Computed values

[PET-OMat-S (machine-learned potential)] MgAu7Al2 intermetallic (space group Fmmm, orthorhombic), Li at the Au position (11-fold site), 1 in every 21 substituted: substitutional energy = -0.24 eV
[PBEsol] SrLa2RuO6 (strontium lanthanum ruthenium oxide) (space group R-3, rhombohedral): largest atomic spin magnetic moment = 1.233 μ_B
[WC] CaAlF6 (calcium aluminum fluoride) (space group Fm-3m, cubic), (001) face, film 8.1 angstroms in thickness: average DOS within approximately ±0.2 eV of the Fermi level = 1.693 states/eV per atom
[r2SCAN+D3(BJ)] Ti2PdS6 (titanium palladium sulfide) (space group P-1, triclinic), 2D sheet, 3 layers thick: electron affinity χ = 5.36 eV
[r2SCAN] Al4 In2 P3 Sb3 (space group P3m1, trigonal): a-axis lattice constant = 4.210 Å, unit-cell parameter c = 20.73 Å
[HSE06] SrBi2S4 (strontium bismuth sulfide) (space group Cmcm, orthorhombic), As at the S position (next to 4 Bi), 6.25% As doping: calculated largest energy gap near the Fermi level = 0.828 eV, calculated highest occupied to lowest unoccupied eigenvalue gap = 0.828 eV, M_tot per cell = 1 μ_B, largest atomic spin magnetic moment = 0.595 μ_B
[HSE06] Ti2TaMo6 (space group C2/m), (001) surface, 8.2 Å film: calculated bandgap energy = 0.00 eV
[LDA] Au1 C2 Nb4 Si1 (space group P-6m2, hexagonal), neutral Si vacancy, 32-atom cell, μi = μi(pure element) (remark: doubtful: it includes the strain energy of another functional's geometry): E_f = 2.12 eV
[WC] L12 Pt3Ag: average DOS within approximately ±0.4 eV of the Fermi level = 0.904 states/eV per atom
[PBE0@PBE] 2H-cadmium(II) iodide, 2D sheet, 4 layers thick: calculated Eg (direct) = 4.147 eV [measured: CdI2 (P63mc): smallest direct gap 3.8 eV (at an unstated temperature, by optical reflectivity, on a single crystal)]
[v2-sregTM] Ca2Pd6Sb (calcium palladium antimonide) (space group C2/m, monoclinic), (100) face, film 9.5 angstroms in thickness: work function Φ = 3.90 eV
[r2SCAN] Ti2IrRh9 intermetallic (space group P4/mmm, tetragonal), neutral Ti-on-Ir antisite defect, cell size N_atoms = 48: mean outward displacement of first-shell atoms from the defect site = 0.009 Å, largest atomic shift in the host crystal = 0.022 Å
[PBEsol] Ba2ZrMnO6 (space group Fm-3m) (remark: not the ground state): net spin moment = 0.30 μB/atom
[PET-MAD-S 1.6+D3(BJ) (machine-learned potential)] RbCl2F (space group P4/mmm): atomic volume = 26.3 Å^3/atom
[r2SCAN0] Al3GaC3 (aluminum gallium carbide) (space group Pm, monoclinic): calculated bandgap energy = 2.98 eV
[HSE06] Zr4RhGe (space group I422), Hf substituting for Zr, 1 in 16: average DOS within approximately ±0.4 eV of the Fermi level = 0.737 states/eV per atom
[BEEF-vdW] Hf5Zr2C7 (hafnium zirconium carbide) (space group I4/mmm, tetragonal): ΔEf = -0.98 eV per atom
[LDA] Zr2Ni2Ag intermetallic (space group P4/mbm, tetragonal) (remark: doubtful: it includes the strain energy of another functional's geometry): ΔEf = -0.41 eV per atom
[LDA] Ba2SrRuO6 (barium strontium ruthenium oxide) (space group R-3, rhombohedral), S at the O position, 1 in every 18 substituted (remark: not the ground state; doubtful: it includes the strain energy of another functional's geometry): substitutional energy = 2.74 eV
[r2SCAN+SOC] L12 Ni3Sn, Y at the Sn position, 1 in every 8 substituted: substitutional energy = 0.05 eV
[r2SCAN] MnAg2Au6Cu2 intermetallic (space group C2/m, monoclinic): average DOS within approximately ±0.4 eV of the Fermi level = 0.282 states/eV per atom, spin polarization near the Fermi level = -4.83 %, largest atomic spin magnetic moment = 4.364 μ_B, enthalpy of mixing ΔH_mix from the C2/m end members MnAu8Cu2 and MnAg8Cu2 = -23.41 meV per atom
[HISS] Mg4 S1 Se3 (space group Pmn21, orthorhombic): calculated largest energy gap near the Fermi level = 4.293 eV, calculated highest occupied to lowest unoccupied eigenvalue gap = 4.293 eV
[HSE06] Sr3AuIn3Ge2 (strontium gold indium germanide) (space group P-62m, hexagonal): average DOS within approximately ±0.2 eV of the Fermi level = 0.197 states/eV per atom
[r2SCAN+D3(BJ)] Cs2AuP (cesium gold phosphide) (space group Cmcm, orthorhombic) (remark: doubtful: it includes the strain energy of another functional's geometry): ΔEf = -0.57 eV per atom
[OFR2] Ta2Mo intermetallic (space group C2/m, monoclinic), W at the Mo position, 1 in every 12 substituted (remark: doubtful: it includes the strain energy of another functional's geometry): substitutional energy = 0.17 eV
[HISS] Sn2PtS5Se (space group Cm), sheet, 2 layers: calculated Eg (direct) = 2.574 eV
[BEEF-vdW] USi (space group Pnma), (010) surface, 5.2 Å film: average DOS within approximately ±0.2 eV of the Fermi level = 1.714 states/eV per atom, spin polarization near the Fermi level = 45.64 %, largest atomic spin magnetic moment = 1.921 μ_B
[r2SCAN] cesium strontium bromide (space group R3c, rhombohedral): calculated bandgap energy = 5.24 eV
[r2SCAN] Ca2Au2Cu intermetallic (space group Immm, orthorhombic), (100) face, film 8.4 angstroms in thickness: work function Φ = 3.14 eV
[PBEsol] HfPd9Bi2 intermetallic (space group P4/mmm, tetragonal), neutral interstitial Hf, cell size N_atoms = 24: average DOS within approximately ±0.4 eV of the Fermi level = 0.504 states/eV per atom
[r2SCAN+SOC] La2Cu4Ga3Sn intermetallic (space group P-4m2, tetragonal), neutral Cu-on-Ga antisite defect (4-fold site), 30-atom cell, μi = μi(pure element) (remark: doubtful: it includes the strain energy of another functional's geometry): E_f = 0.75 eV
[PBEsol] Ti5Ru intermetallic (space group P4/mmm, tetragonal), (110) face, film 8.5 angstroms in thickness: work function Φ = 4.22 eV